First-principles data

Calculations on the InAlO<sub>3</sub> (10-10) surface (space group #194) (11.3 Å thick layer) with DFT (LDA) yield a valence band maximum below the vacuum level of 5.92 eV. Calculations on a neutral vacant Ga site (site 1 of 2) in Ga<sub>2</sub>AlN<sub>3</sub> (space group #156) (24-atom host supercell, chemical potentials taken from the elemental phases) with MACE-MPA-0+D3(BJ) (machine-learned potential) yield an E<sub>f</sub> of 7.49 eV. Calculations on a two-dimensional (2D) nanosheet of TaSe<sub>2</sub> (space group #194) (5-layer stack) with PBE+D3(BJ) yield a density of states N(E) averaged over approximately E<sub>F</sub> ± 0.2 eV of 0.805 states/eV per atom. With DFT-r2SCAN, we obtain for the MgO (110) surface (space group #225) (8.8 Å thick layer) a valence band maximum below the vacuum level of 4.85 eV. As measured, MgO (Fm-3m) has an ionisation energy of 9.1 eV (UPS). With DFT-PBEsol, we obtain for the (100) surface of ScCo2Si2 (space group I4/mmm) (3.7 Å film) a workfunction of 4.52 eV. With PET-OMat-S (machine-learned potential), we obtain for δ-Al<sub>3</sub>Ni<sub>2</sub> (space group #164) a volume per atom of 13.8 Å³/atom. With DFT-r2SCAN, we obtain for the (100) surface of β-tin-type InSb (space group I-4m2) (11.9 Å film) a γ<sub>surf</sub> of 0.39 J/m². With DFT-PBEsol, we obtain for the VW<sub>2</sub> (001) surface (space group #69) (6.5 Å thick layer) a workfunction of 4.97 eV. Calculations on the Heusler VCo<sub>2</sub>Al (110) surface (8.0 Å thick layer) with DFT-PBEsol yield a magnetic moment per atom of 0.03 Bohr magnetons per atom. With DFT-PBEsol, we obtain for Ga<sub>3</sub>Al<sub>2</sub>PSb<sub>4</sub> (space group #44) a volume per atom of 27.0 Å³/atom. With DFT-PBEsol, we obtain for In<sub>2</sub>AlGaO<sub>6</sub> (space group #146) an electron effective mass m* of 0.23 m_e. With DFT-PBE, we obtain for a Pb atom occupying an In lattice site (3-fold site) in In<sub>3</sub>Na<sub>5</sub>O<sub>4</sub> (space group #25) (dopant: Pb, 16.7%) a density of states N(E) averaged over approximately E<sub>F</sub> ± 0.4 eV of 0.110 states/eV per atom. With SevenNet-l3i5+D3(BJ) (machine-learned potential), we obtain for GdY<sub>2</sub>N<sub>3</sub> (space group #164) a B<sub>0</sub> of 162 GPa. With DFT-PBEsol, we obtain for the (100) surface of Co6Pd (space group C2/m) (11.8 Å film) a workfunction of 4.44 eV. Calculations on a (110) thin film of RuIr (~8 Å thick ({100} of the parent cubic lattice), outermost Ir replaced by Ag) with DFT-PBE yield a workfunction of 4.66 eV. With PBE+D3(BJ), we obtain for a neutral vacant Hf site (next to 1 S and 5 Se) in Hf<sub>3</sub>SSe<sub>5</sub> (space group #8) (cell size N<sub>atoms</sub> = 27) an average outward relaxation of the first-neighbor shell around the defect of -0.051 Å and a max. displacement of host atoms of 0.210 Å. Calculations on a Sb atom occupying a W lattice site in WMoN<sub>2</sub> (space group #194) (dopant: Sb, 12.5%) with r2SCAN+rVV10 yield a density of states N(E) averaged over approximately E<sub>F</sub> ± 0.4 eV of 0.391 states/eV per atom. With PET-OMat-S (machine-learned potential), we obtain for the GaAl<sub>3</sub>AsSb<sub>3</sub> (11-20) surface (space group #160) (10.8 Å thick layer) a γ<sub>surf</sub> of 0.51 J/m². With PET-MAD-S 1.6+D3(BJ) (machine-learned potential), we obtain for Sc<sub>4</sub>InGa<sub>2</sub>AlN<sub>8</sub> (space group #8) a formation energy per atom of -1.38 eV atom⁻¹. With DFT (LDA), we obtain for MgCo6Si2Ge4 (space group P-6m2) a density of states N(E) averaged over approximately E<sub>F</sub> ± 0.4 eV of 0.540 states/eV per atom. With DFT-PBEsol, we obtain for the SrZrO<sub>2</sub> (11-20) surface (space group #160) (7.3 Å thick layer) a γ<sub>surf</sub> of 0.49 J/m². Calculations on F substituting for O (site 4 of 4) in Mg4Zn3O7 (space group C2/m) (1 in 21) with DFT-r2SCAN yield a theoretical widest DOS gap near the Fermi level E<sub>F</sub> of 2.427 eV and a theoretical energy gap between occupied and unoccupied states of 0.000 eV. With PBE+D3, we obtain for the GaAlO<sub>3</sub> (11-20) surface (space group #161) (7.4 Å thick layer) a theoretical band gap E<sub>g</sub> of 2.13 eV. In experiments on GaAlO3 (alloy, R-3c), the band gap is 6.45 eV (film, XPS energy-loss onset). Calculations on zinc-blende GaSb (space group #216) with DFT-PBE yield a G<sub>Hill</sub> of 28.82 GPa, a modulus of elasticity (Hill average) of 71.29 GPa, a stiffness matrix element C11 of 72.92 GPa, a stiffness matrix element C12 of 31.27 GPa, a stiffness matrix element C44 of 35.83 GPa and a Hill-averaged Poisson ratio of 0.237. In the lab, it shows a shear modulus of 34.2 GPa (isotropic average of measured elastic constants), a Young's modulus of 85 GPa (polycrystal, 298 K), a C11 of 88.39 GPa (298 K, ultrasonic wave velocities), a C12 of 40.2 GPa (300 K), a C44 of 43.16 GPa (298 K, ultrasonic wave velocities) and a Poisson's ratio of 0.31 (zincblende). With DFT-PBEsol, we obtain for CoOs<sub>5</sub> (space group #155) a density of states N(E) averaged over approximately E<sub>F</sub> ± 0.4 eV of 0.817 states/eV per atom, a Drude ħω_p (rms average over x, y and z) of 5.871 eV, an intraband plasma frequency ω<sub>p</sub> (E ∥ ab) of 5.352 eV, a Drude plasma energy ħω_p along the c axis of 6.791 eV, a ρ<sub>0λ</sub> averaged over transport directions of 7.143 10⁻¹⁶ Ω m² and a basal-plane ρλ of 9.114 10⁻¹⁶ Ω m². Calculations on a two-dimensional (2D) nanosheet of SnPt<sub>3</sub>S<sub>8</sub> (space group #164) (layer count 1) with PET-OMat-S+D3(BJ) (machine-learned potential) yield a cleaving energy of 0.49 J/m². With PET-MAD-S 1.6 (machine-learned potential), we obtain for a Mg atom occupying a Cd lattice site in Li<sub>4</sub>PdCdIn<sub>2</sub> (space group #160) (1 out of 4) a substitutional energy of 0.33 eV. Calculations on Na3Ag2Cl5 (space group Immm) with DFT-PBE (remark: doubtful) yield a hole effective mass (harmonic mean over directions) of 1.206 m_e. Calculations on HfTiO4 (space group P2/c) with DFT-PBEsol yield a unit cell dimension a of 5.462 Å, a b of 5.475 Å, a lattice parameter c of 5.738 Å, a density of 6.370 g/cm3, a mean nearest-neighbour distance of 1.944 Å and a β angle of the conventional unit cell of 118.1 deg. Experimentally, HfTiO4 (Pbcn) has a density of 7.21 g/cm³. Calculations on BaSc<sub>4</sub>Si<sub>3</sub> (space group #123) with DFT-r2SCAN yield a density of states N(E) averaged over approximately E<sub>F</sub> ± 0.4 eV of 0.643 states/eV per atom. Calculations on the Ga<sub>2</sub>AlSbAs<sub>2</sub> (100) surface (space group #119) (8.2 Å thick layer) with HSE06@PBE yield a CBM depth below vacuum of 3.71 eV. Calculations on a two-dimensional (2D) nanosheet of SnSSe (space group #156) (3-layer stack) with PBE+D3(BJ) yield a theoretical direct gap E<sub>g</sub>,dir of 1.158 eV.